{"formula": "trigonal Zn₆S₂Se₃Te", "sg": "P3m1, trigonal", "case": "+4.5% shear strain between [0001] and [1-100]", "xc": "HSE06@PBE", "calculated bandgap energy [eV]": 1.14}
{"formula": "YLuRu6C4", "sg": "P6/mmm", "case": "+2.25% biaxial strain in the (0001) plane", "xc": "TPSS", "calculated bandgap energy [eV]": 0.00}
{"formula": "rhombohedral Cr₂S₃", "sg": "R3̄, rhombohedral", "case": "+2.4% uniaxial strain along [0001]", "xc": "LDA", "maximum atom-resolved spin moment [μB]": 2.041, "ΔE vs. the undeformed cell [meV atom⁻¹]": 2.455, "stress along the uniaxial loading direction (positive for tension) [GPa]": 2.231, "experiment": "unstrained Cr2S3 (β, R-3): ordered moment = 1.36 μB (for Cr, 4.2 K, Cr II site)"}
{"formula": "trigonal MgSnN₂", "sg": "P3m1, trigonal", "case": "on the lattice of MgGeN2", "xc": "r2SCAN", "calculated bandgap energy [eV]": 0.71, "experiment": "unstrained MgSnN2 (alloy, Fm-3m): band gap = 2.3 eV"}